Computed values

rhombohedral YAlO3 [R-3c, no. 167], +2.4% biaxial strain in (0001), no Poisson relaxation by MGGAC → calculated smallest direct gap 5.818 eV
orthorhombic Cd2Be2S3Se [Amm2, no. 38], at 10 GPa by CAM-B3LYP → calculated smallest direct gap 5.585 eV
hexagonal GaP by M06-SX → calculated smallest direct gap 2.319 eV; vs observed: GaP (P63mc): band gap 2.19 eV (nanostructure, film, 10 K, photoluminescence excitation)
Y3Sc2In2N7 [R-3m] by HSE06 → calculated smallest direct gap 2.199 eV
monoclinic AcLaTl2Se2S2 [P2/m, no. 10], strained +0.75% in shear between [010] and [100] by HSE12 → calculated smallest direct gap 2.932 eV
Ca2SbI [R-3m], on the lattice of Pb2SbI by LDA → calculated smallest direct gap 1.442 eV
monoclinic Y2S3 [C2/m, no. 12] by M08-HX → calculated smallest direct gap 5.104 eV; vs observed: Y2S3 (monoclinic, P21/m): band gap 2.58 eV
orthorhombic SiS2 [Pnnm, no. 58] by HSE06 → calculated smallest direct gap 1.929 eV